Compound, Space group, System, Theory, Remark, Result, observed
Au₃Ag₃Bi₂, Pmm2, -, DFT (r2SCAN), -, DOS within ~0.2 eV of EF 0.329 states/eV per atom, -
Cr₄ZrMo₃N₈, Cm, -, PET-OMat-S (machine-learned potential), -, bulk modulus K 274 GPa, -
ordered NiGe₀.₅Si₀.₅, P2₁, -, DFT-PBEsol, -, DOS within ~0.2 eV of EF 0.390 states/eV per atom, -
InGa2N3, P3m1, -, DFT-PBE, -, E_form -0.2 eV per atom, -
BVSi₂, R3m, at a pressure of 4 GPa, DFT-PBE, -, volume strain εV -2.708 %, -
TaMoSeTe₃, -, "sheet, in-plane uniaxial ε = +1%, ⊥ shortest lattice translation", DFT (r2SCAN), doubtful, work function Φ 5.1 eV, -
MnAlBO4, Ccc2, -, DFT (r2SCAN), -, max. atomic spin moment ms 4.580 μ_B, -
ordered Ge₀.₂₅Si₀.₇₅O₂, C2/m, -, HSE06@PBE, -, calculated VBM–CBM gap 5.9 eV, -
MgCdCl4, -, sheet, DFT-PBE, -, CBM depth below vacuum 3.8 eV, -
TiTaSi4, F222, -0.8% uniaxial strain along [100], DFT-PBE, -, maximum first-shell Ta–neighbour separation r_max 2.831 Å; average strain perpendicular to the loading direction 0.126 %, -
LiHgB2C2, P-3m1, -, rVV10, -, atomic volume 11 Å³/atom, -
epsilon-indium monoselenide, -, under biaxial strain of -2% in the (0001) plane, CHGNet 0.3.0+D3(BJ) (machine-learned potential), -, E(ε) − E(0) 2.058 meV atom⁻¹; average in-plane stress (tensile positive) -0.628 GPa, -
Zr₅Sn₃O, P6₃/mcm, -, DFT (r2SCAN), -, DOS within ~0.4 eV of EF 0.481 states/eV per atom, -
PtTe2, P-3m1, -, r2SCAN+rVV10, -, atomic volume 25 Å³/atom, volume = 24.43 Å³/atom (diffraction)
BaPbHf₂O₆, Amm2, -, DFT-PBEsol, -, directional harmonic mean hole mass ⟨1/mh*⟩⁻¹ 0.776 m0, -
InScO3, R-3c, -, DFT (r2SCAN), -, E_form -2.7 eV per atom, -